First-principles data

With rVV10, we obtain for C16H6S6 (space group C2/c) (at 1.5 gigapascals) a volume per atom of 11.7 Å³ per atom. In experiments on C16H6S6 (C2/c) at ambient pressure, the volume is 12.73 Å³/atom (160 K, diffraction).